DFT results

## InBAl₃N₅ in R3m, no. 160
DFT (PBEsol) results
formation enthalpy: -0.83 eV per atom

## Cd₂ZnSe₃ in I4̄m2, no. 119, at 6 GPa
vdW-DF3-opt1 results
theoretical electronic band gap: 0.86 eV
expt.: Cd2ZnSe3 (alloy, P63mc) at ambient pressure: band gap = 1.99 eV (295 K, photoluminescence)

## CuZrSe₂ in P3̄m1, no. 164
optB88-vdW results
electronic density of states near the Fermi level (within about 0.2 eV): 0.454 states/eV per atom
average vF: 4.846 10⁵ m/s

## BaPbF₄ in P4/mmm, no. 123
SG4 results
electron effective mass: 0.53 m0

## LiNiO2 in P21/c
LDA+U+SOC results
theoretical electronic band gap: 0.54 eV
expt.: LiNiO2 (R-3m): band gap = 0.4 eV (powder)

## Ag2HfCl2Br4 in C2/m
r2SCAN meta-GGA results
theoretical minimum direct band gap: 2.702 eV

## β-cristobalite SiO₂ in I4̄2d, no. 122
OFR2 results
volume: 14.5 Å³/atom
expt.: SiO2 (P3221): volume = 12.54 Å³/atom (diffraction)

## LaAl2Si2 in P-3m1, +3% biaxial strain in the (0001) plane, other dimensions held
DFT (PBEsol) results
electronic density of states near the Fermi level (within about 0.2 eV): 0.390 states/eV per atom
ΔE vs. the undeformed cell: 18.67 meV/atom
average in-plane stress (σxx + σyy)/2 (tensile > 0): 4.389 GPa